DFT results

| Crystal | Symmetry | Case | Theory | Remark | Result | experimental value |
|---|---|---|---|---|---|---|
| Sb2SeTe2 | - | sheet, -1% uniaxial strain along a shortest lattice vector | GGA-PBEsol | doubtful | electron affinity 4.62 eV | - |
| Al2PSb | R-3m | - | BLYP | - | density of states at the Fermi level 0.414 states/eV per atom | - |
| NbVN2 | Pmm2 | +0.8% biaxial strain in the (001) plane | GGA-PBE | - | density of states within about 0.2 eV of the Fermi level 0.132 states/eV per atom; energy relative to the unstrained cell 2.743 meV/atom; mean in-plane stress, positive in tension 5.543 GPa | - |
| SrCaHf2O6 | I-42m | - | GGA-PBEsol | - | hole mass (harmonic mean over directions) 0.937 m_e | - |
| CaPbTi2O6 | I4mm | - | GGA-PBE | without LO-TO splitting | highest zone-center phonon frequency 803 cm-1 | - |
| InB3N4 | P-43m | - | r²SCAN+D4 | - | shear modulus (Hill average) 150.0 GPa; Young's modulus (Hill average) 382.4 GPa; elastic constant C11 470.9 GPa; elastic constant C12 189.2 GPa; elastic constant C44 156.4 GPa | - |
| TaMoSe3Te | P3m1 | - | r²SCAN+rVV10 | - | volume 22.7 Å³/atom | - |
| Mn3WP2As2 | Pm | +3.6% biaxial strain in the (001) plane | GGA-PBEsol | - | longest distance from As to its first shell of neighbours 2.868 Å; strain normal to the (001) plane -2.935 % | - |
| Cs2InScH6 | Fm-3m | - | r²SCAN | doubtful | mean electron effective mass 0.85 m_e | - |
| CoZnO2 | P3m1 | -1% biaxial strain in the (0001) plane | PET-OMat-S (machine-learned potential) | not the ground state | volume 12.2 Å³/atom | - |
| Sr3Zr2HfO9 | P-3m1 | - | PW91 | - | hole mass (harmonic mean over directions) 1.268 m_e | - |
| WC-type VN | - | at 9 GPa | BLYP | doubtful | mean Fermi velocity 2.344 10⁵ m/s | - |
| PtNi4Cu5 | P4/mmm | - | rev-vdW-DF2 | doubtful | density of states within about 0.2 eV of the Fermi level 1.068 states/eV per atom; spin polarisation near the Fermi level -51.95 % | - |
| tetragonal WSi2 | I4/mmm | -2% uniaxial strain along [100] | PBE+SOC | - | density of states within about 0.2 eV of the Fermi level 0.098 states/eV per atom | - |
| HfMoZr2S8 | C2/m | - | MACE-MPA-0 (machine-learned potential) | - | bulk modulus 36 GPa | - |
| RuFe3Sn4 | R3 | - | PET-OMat-S (machine-learned potential) | - | volume 17.2 Å³/atom | - |
| W3MoS4Se4 | Pm | +0.75% uniaxial strain along [010] | GFN1-xTB (tight binding) | doubtful | mean electron effective mass 0.94 m_e | - |
| IrCu2Al3 | P4/mmm | - | GGA-PBEsol | - | lowest optical phonon at the zone centre (negative if imaginary) 100.6 cm⁻¹ | - |
| GaAl2As2Sb | P3m1 | - | PET-OMAD-S (machine-learned potential) | - | volume 24.9 Å³/atom | - |
| CdZn3Te4 | P3m1 | -2.4% biaxial strain in the (0001) plane | r²SCAN | - | computed band gap 1.47 eV | - |
| In2CS | P3m1 | -1% biaxial strain in the (0001) plane | HSE | - | computed smallest direct gap 0.466 eV | - |
| ordered Ga0.125Al0.875P | Pm | - | GGA-PBEsol | without LO-TO splitting | highest zone-center phonon frequency 434 cm-1 | - |
| NaCl-type LuS | - | -1% biaxial strain in the (110) plane | PET-OMat-S (machine-learned potential) | - | volume 19.2 Å³/atom | unstrained LuS (Fm-3m): volume 19.12 Å³/atom (diffraction) |
| LaTeF | P4/nmm | - | PET-MAD-S 1.6 (machine-learned potential) | - | lowest optical phonon at the zone centre (negative if imaginary) 62.53 cm⁻¹ | - |